With r2SCAN meta-GGA, we obtain for half-Heusler YPdBi (F-43m) a Voigt–Reuss–Hill shear modulus of 42.13 GPa, a Young's modulus (Voigt–Reuss–Hill average) of 108.8 GPa, an elastic stiffness coefficient c11 of 139.5 GPa, an elastic stiffness coefficient c12 of 60.91 GPa and an elastic stiffness coefficient c44 of 44.12 GPa.
With DFT (PBEsol), we obtain for Mg6ZnO7 (No. 166) (uniaxial strain ∥ [11-20]: -1%) an electron effective mass m* of 0.42 m_e.
Calculations on ordered In0.5Ga0.5 (No. 39) (uniaxial strain ∥ [001]: +1.2%) with PBEsol+D3(BJ) yield an electronic DOS in a window of about ±0.2 eV centered on the Fermi energy of 0.223 states/eV per atom.
Calculations on MgCd3S2Se2 (Amm2) with PBE+D3(BJ) yield a m_h* (harmonic average over directions) of 0.311 m_e.
Calculations on Sr2ZrTiO6 (Amm2) with DFT (PBEsol) yield a volume of 13.2 A^3/atom.
Experimentally, CaCoSi2O6 (C2/c) has a volume of 11.09 Å³/atom (diffraction). With r2SCAN meta-GGA, we obtain for clinopyroxene CaCoSi2O6 (non-spin-polarized) a volume of 10.8 A^3/atom.
Calculations on CuHf (No. 221) with DFT (PBEsol) yield an elastic stiffness coefficient c44 of 46.58 GPa, a largest atomic spin magnetic moment of 0.169 Bohr magnetons, a ν_H of 0.405, an aggregate compressional wave velocity V_P of 3.778 km/s, a transverse sound velocity v_t of the polycrystalline aggregate of 1.509 km/s and a Debye temperature from elastic wave velocities of 200.7 K.
With GFN1-xTB (tight binding), we obtain for In3PAs2 (No. 25) a B_0 of 58 GPa.
Calculations on LaPbAlTiO6 (F-43m) with MACE-MPA-0 (machine-learned potential) yield a heat of formation of -2.93 eV atom⁻¹.
With DFT (PBEsol), we obtain for a two-dimensional (2D) nanosheet of MnSb2F12 (+1.5% in-plane uniaxial strain perpendicular to the shortest lattice vector, other dimensions fixed) an E_vac − E_VBM of 7.93 eV.
Calculations on ordered Cd0.5Zn0.5Se0.5Te0.5 (No. 156) with DFT (PBE) yield a volume of 29.4 A^3/atom.
Experimentally, NaPb (I41/acd) has a formation enthalpy of -11 kcal/mol, or -0.239 eV/atom (298 K). Calculations on NaPb (No. 123) with PET-MAD-S 1.6 (machine-learned potential) yield a heat of formation of -0.23 eV atom⁻¹.
As measured, NaBiO2 (C2/c) at ambient pressure has a volume of 15.60 Å³/atom (diffraction). Calculations on NaBiO2 (No. 99) (P = 2.5 GPa) with PET-MAD-S 1.6+D3(BJ) (machine-learned potential) yield a volume of 14.2 A^3/atom.
Calculations on ordered AlAs0.625Sb0.375 (No. 8) with HSEsol yield a calculated energy band gap of 1.34 eV.
With DFT-LDA, we obtain for Y2Au2MgSn (P3m1) a calculated energy band gap of 0.00 eV.
Calculations on Ga6AlAs6Sb (No. 8) (P = 4 GPa) with DFT-LDA yield a volume of 22.1 A^3/atom.